According to SevenNet-l3i5 (machine-learned potential), a neutral Hf vacancy (V(Hf)) (next to 3 N) in Hf4Al2CN (space group P-3m1) (32-atom simulation cell, with respect to the elemental phases) has a formation energy of 3.1 eV. According to DFT-PBEsol, Pt on a lattice site (Pt(Ni)) in hcp nickel (doped with 6.25% platinum) has a density of states within about 0.4 eV of the Fermi level of 1.650 states/eV per atom, a spin polarisation near the Fermi level of -66.16 %, a net spin moment of the cell of 9.709 μB and a largest spin moment on one atom of 0.662 μB. At the rev-vdW-DF2 level, a sheet of B2CTe (space group P3m1) (2 layers) shows a mean distance to the nearest neighbour of 1.801 Å, a height between the outermost atoms of 9.483 Å and a mean spacing of the layers of 6.319 Å. According to DFT-PBE, the (110) surface of AgCuNiSn (space group F-43m) (8.7 Å film) (remark: doubtful: it includes the strain energy of another functional's geometry) has a surface energy of 0.7 J/m². According to DFT-PBE, a neutral Sn vacancy (V(Sn)) in SnSi2O6 (space group C2/c) (36-atom supercell) has a net spin moment of the cell of 4 μB and a largest spin moment on one atom of 0.581 μB. At the DFT-PBEsol level, an ultrathin sheet of boron nitride shows an electron affinity of 1.2 eV. At the PW91 level, cesium hexachlorogermanate(111) surface (space group Fm-3m) (film thickness 5.9 Å) shows an electron affinity of 4.1 eV. At the DFT-PBE level, Fe at the Ti position (Fe(Ti)) in Ba2TiSnO6 (space group Pmm2) (site fraction 1/4) shows a lattice constant a of 4.153 Å, a lattice constant b of 8.102 Å, a lattice constant c of 4.156 Å, a mean distance from the doped site to its 5 nearest neighbours of 1.965 Å and a change in volume per atom of 0.296 %. At the PET-OMat-S (machine-learned potential) level, In2S2Se (space group C2) shows a volume of 24 Å³ per atom. At the DFT-PBE level, a neutral Pd-on-Ga antisite defect (Pd(Ga)) (next to 3 Ga and 2 Pd) in LaPdGa6 (space group P4/mmm) (32-atom supercell) shows a density of states within about 0.4 eV of the Fermi level of 0.345 states/eV per atom. At the DFT-PBE level, RbLaO2 (space group R-3m) shows a lattice constant a of 3.756 Å and a lattice constant c of 19.80 Å. When it is measured, a = 3.739, c = 19.64 Å (diffraction). According to DFT-PBE, a thin film exposing the (001) face of manganese(II) oxide (~11 Å thick, outermost Mn replaced by Co) has a computed band gap of 0.0 eV. At the MACE-MPA-0 (machine-learned potential) level, ScAl3N4 (space group Pm-3m) shows a bulk modulus of 222 GPa. According to DFT-PBEsol, S at the Br position (S(Br)) in ordered CsCl0.5Br0.5 (space group P4/mmm) (biaxial ε∥ = +1.2% on (001), doping level 1/8) has a net spin moment of the cell of 1 μB and a largest spin moment on one atom of 0.419 μB. According to DFT-PBE, InGaO3 (space group R3c) has a volume of 11 Å³ per atom. Experimentally, InGaO3 (P63/mmc) has a volume of 11.42 Å³/atom (diffraction). According to PBE+D3(BJ), Se substituting for Br in CuBrI (space group P-4m2) (1 in 8) has a density of states within about 0.4 eV of the Fermi level of 0.951 states/eV per atom. According to WC, a thin film exposing the (110) face of CoPt (~11 Å thick, outermost Pt replaced by Si) has a density of states within about 0.2 eV of the Fermi level of 1.215 states/eV per atom and a largest spin moment on one atom of 1.735 μB. According to SCAN, Ti5CN4 (space group I4/m) has a density of states within about 0.4 eV of the Fermi level of 0.361 states/eV per atom. At the DFT-PBEsol level, Pd7Se2 (space group P2_1/c) shows a lattice constant a of 5.529 Å, a lattice constant b of 5.346 Å, a lattice constant c of 9.355 Å, a density of 10.87 g/cm³, a mean distance to the nearest neighbour of 2.456 Å and a β of the conventional cell of 93.68 °. When Pd7Se2 (P21/c) is measured, a = 5.495, b = 5.37, c = 9.441 Å (diffraction, on the paper's own axes). According to DFT (r2SCAN), P at the Ge position (P(Ge)) in ordered Ge0.25Si0.75 (space group Pmma) (doped with 12.5% phosphorus) has a lattice constant a of 3.869 Å, a lattice constant b of 3.877 Å, a lattice constant c of 10.91 Å, a mean distance from the doped site to its 4 nearest neighbours of 2.346 Å and a change in volume per atom of -1.127 %. At the PET-MAD-S 1.6 (machine-learned potential) level, AgCuIn4 (space group I422) shows an elastic constant C44 of 7.95 GPa. At the BLYP level, ZrTi2N3(10-10) surface (space group P-3m1) (film thickness 8.0 Å) shows a density of states within about 0.2 eV of the Fermi level of 0.546 states/eV per atom. According to DFT (r2SCAN), W2MoGeSi5(010) surface (space group Cm) (film thickness 4.5 Å) (remark: doubtful: it includes the strain energy of another functional's geometry) has a surface energy of 2.2 J/m². According to SevenNet-0+D3(BJ) (machine-learned potential), Ti at the Al position (Ti(Al)) (site 2 of 2) in ordered Al0.4Ga0.6As (space group Cm) (site fraction 1/6) has a substitution energy of 0.3 eV. According to DFT-PBE, ordered Ti0.5Hf0.5Ta0.5Nb0.5O4 (space group P-1) has a largest spin moment on one atom of 0.683 μB. At the DFT-PBEsol level, CuCo2S4 (space group Fd-3m) shows a density of states within about 0.4 eV of the Fermi level of 0.485 states/eV per atom. At the DFT-PBEsol level, L11 NiCu(10-10) surface (space group R-3m) (film thickness 5.7 Å) (remark: doubtful) shows a net magnetic moment of 0.2 μB per atom. At the MACE-MPA-0 (machine-learned potential) level, HfZrTaN3 (space group I4mm) shows a volume of 12 Å³ per atom. At the WC level, scandium oxysulfide (space group I4/mmm) shows a computed band gap of 1.8 eV. According to DFT (LDA), Ge substituting for Al in Sc2InAlO6 (space group R3) (1 in 4) has a substitution energy of 5.2 eV. According to DFT-PBEsol, CoPdNi(11-20) surface (space group P3m1) (film thickness 6.5 Å) has a density of states within about 0.2 eV of the Fermi level of 1.205 states/eV per atom, a spin polarisation near the Fermi level of -66.93 % and a largest spin moment on one atom of 1.971 μB. According to DFT (LDA), an ultrathin sheet of ordered B2CSe0.5S0.5 has a computed band gap of 0.7 eV.